With GGA-PBE, we obtain for zinc blende gallium bismide ((110) plane strained biaxially by -3%) a frequency of the lowest Γ-point optical mode (negative values denote imaginary frequencies) of 174.3 1/cm.
With GGA-PBE, we obtain for MnGa2Se4 [I-42m] a highest spin magnetic moment among all atomic sites of 4.075 Bohr magnetons. Experiment gives MnGa2Se4 (I-4) an ordered moment of 4.8 μB (for Mn, neutron powder diffraction at 4.2 and 3 K).